First-principles data

With GW (G₀W₀@LDA), we obtain for ordered K$_{0.5}$Li$_{0.5}$HS in P$\bar{4}$m2, no. 115 a theoretical minimum direct band gap of 5.047 eV.
With SCAN, we obtain for ordered Mg$_{0.25}$Zn$_{0.75}$O in Amm2, no. 38 (-2.4% biaxial strain in the (010) plane) a theoretical minimum direct band gap of 1.645 eV. Experimentally, Mg0.25Zn0.75O (alloy, P63mc) has a band gap of 3.83 eV (film, optical absorption).
Calculations on ordered W$_{0.25}$Mo$_{0.75}$SSe in P3m1, no. 156 (-1% biaxial strain in the (0001) plane) with GFN1-xTB (tight binding) (remark: doubtful: it relaxed to a cell whose proportions differ from the given one's by over 8%) yield a theoretical minimum direct band gap of 1.034 eV.
With HSE06@PBE, we obtain for ordered K$_{0.5}$Li$_{0.5}$O$_4$I in R$\bar{3}$m, no. 166 (at 2.5 GPa) a theoretical minimum direct band gap of 4.029 eV.
Calculations on 1T-HfSe$_2$ (-3% biaxial strain in the (0001) plane, other dimensions held) with PBE0 (remark: doubtful: the step to a band edge, which was taken from another method's bands, may not hold here) yield a theoretical minimum direct band gap of 2.359 eV. In experiments on unstrained HfSe2 (1T, P-3m1), the smallest direct gap is 2.02 eV (reflectivity).
Calculations on Cs3RbF4 in Cmmm (-1.5% uniaxial strain along [100]) with LDA yield a theoretical minimum direct band gap of 4.927 eV.
With PBE, we obtain for ordered In$_{1.25}$Ga$_{0.75}$O$_3$ in P1, no. 1 a theoretical minimum direct band gap of 1.204 eV.
With HSE06@PBE, we obtain for LaO$_6$RbZr$_2$ in Amm2, no. 38 (+2.4% biaxial strain in the (001) plane) a theoretical minimum direct band gap of 5.479 eV.
Calculations on bixbyite La$_2$O$_3$ (+1.6% biaxial strain in the (111) plane) with HSE06@PBE yield a theoretical minimum direct band gap of 5.269 eV. Experiment gives La2O3 (C-form, Ia-3) an optical gap of 5.6 eV (film, onset of strong absorption, UV absorption edge).
With GW (G₀W₀@PBE), we obtain for GaAlPAs in P3m1 (-0.5% biaxial strain in the (0001) plane) a theoretical minimum direct band gap of 2.036 eV.
Calculations on Mg7ZnO8 in P2/m (at 1.5 GPa) with PBE0@PBE yield a theoretical minimum direct band gap of 6.284 eV.
With HSE06, we obtain for HfPbSi4N8 in Pm (on the lattice of HfGeSi4N8) a theoretical minimum direct band gap of 2.550 eV.
Calculations on MgCd2ZnTe4 in I-4 with HSE06@PBE yield a theoretical minimum direct band gap of 1.814 eV.
With rSCAN, we obtain for cubic O$_2$Ti in Fm$\bar{3}$m, no. 225 a theoretical minimum direct band gap of 2.197 eV. Measurements on O2Ti (anatase, I41/amd) find a smallest direct gap of 3.5 eV.
With PW91, we obtain for InAlAsSb in Pmm2 (remark: doubtful: the gap is so narrow that the bands may be crossed or inverted) a theoretical minimum direct band gap of 0.052 eV.
Calculations on AuCa$_2$N in Fm$\bar{3}$m, no. 225 with GW (G₀W₀@PBE) yield a theoretical minimum direct band gap of 0.500 eV.
Calculations on Mg3SiO5 in R3m with PBE+D3(BJ) yield a theoretical minimum direct band gap of 2.505 eV.
With PBEsol, we obtain for GeS in Fm$\bar{3}$m, no. 225 (on the lattice of GeSe) (remark: doubtful: the gap is so narrow that the bands may be crossed or inverted) a theoretical minimum direct band gap of 0.053 eV. Experiment gives unstrained GeS (Pnma) a smallest direct gap of 1.59 eV (single crystal, 295 K, photoreflectance).
With GW (G₀W₀@PBE), we obtain for hexagonal Li$_3$Sb in P6$_3$/mmc, no. 194 (at 4.5 GPa) a theoretical minimum direct band gap of 2.588 eV. In experiments on Li3Sb (Fm-3m), the smallest direct gap is 3.1 eV (film, optical).
With PBE0@PBE, we obtain for Br$_2$Li$_4$Se$_2$Sr in P4/mmm, no. 123 (on the lattice of Li4SrSe2I2) a theoretical minimum direct band gap of 4.293 eV.
Calculations on a sheet of CaHBr with PBE0@PBE yield a theoretical minimum direct band gap of 6.249 eV.
Calculations on BiO$_6$Sn$_2$Ta in Amm2, no. 38 with HSE06@PBE yield a theoretical minimum direct band gap of 3.434 eV.
With HSE06@PBE, we obtain for ordered Zr$_{0.5}$Hf$_{0.5}$O$_2$ in P$\bar{4}$m2, no. 115 (at 3 GPa) a theoretical minimum direct band gap of 6.367 eV.
Calculations on O$_3$Pb$_2$SSr$_2$ in Fmm2, no. 42 (+1.6% biaxial strain in the (001) plane, other dimensions held) with HSE06@PBE yield a theoretical minimum direct band gap of 1.226 eV.
Calculations on ZrO2 in P42/nmc (+0.5% uniaxial strain along [001]) with PBEsol yield a theoretical minimum direct band gap of 4.104 eV. As measured, ZrO2 (tetragonal, P42/nmc) has a smallest direct gap of 5.87 eV (film, nanostructure, 5 nm layers in Al2O3 nanolaminate, Al2O3 absorption subtracted, optical transmission and reflection).
With GLLB-SC, we obtain for ordered Ga$_{1.5}$Al$_{0.5}$O$_3$ in Cm, no. 8 (+1% biaxial strain in the (100) plane, other dimensions held) a theoretical minimum direct band gap of 4.633 eV. As measured, Ga1.5Al0.5O3 (alloy, monoclinic beta, C2/m) has a band gap of 5.15 eV (film, XPS energy loss onset).
Calculations on β-Si3N4 in P63/m (+2% biaxial strain in the (10-10) plane, other dimensions held) with HSE06@PBE yield a theoretical minimum direct band gap of 5.686 eV. Experimentally, unstrained Si3N4 (Fd-3m) has a band gap of 4.85 eV (powder, soft X-ray emission and absorption).
Calculations on O$_3$Y$_2$ in P$\bar{4}$2$_1$c, no. 114 with HSE06@PBE yield a theoretical minimum direct band gap of 5.000 eV. Experimentally, O3Y2 (Ia-3) has an optical gap of 5.61 eV (polycrystal, Tauc analysis of the UV absorption edge).
Calculations on zinc-blende CdS in F-43m with GW (G₀W₀@PBE) yield a theoretical minimum direct band gap of 1.777 eV. Experiment gives CdS (F-43m) a band gap of 2.42 eV (sphalerite, 298 K).
With HSEsol, we obtain for ordered Mg$_{0.5}$Zn$_{0.5}$O in P$\bar{4}$m2, no. 115 a theoretical minimum direct band gap of 3.581 eV. Experimentally, Mg0.5Zn0.5O (alloy, P63mc) has a band gap of 4.5 eV (film).
With PBEsol, we obtain for T1-phase NaNbO$_3$ (-4.5% biaxial strain in the (001) plane) a theoretical minimum direct band gap of 1.769 eV. When unstrained NaNbO3 (Pbcm) is measured, the smallest direct gap is 4.45 eV (295 K, spectroscopic ellipsometry).
With PBE, we obtain for CdHfO$_3$ in R3c, no. 161 a theoretical minimum direct band gap of 2.329 eV.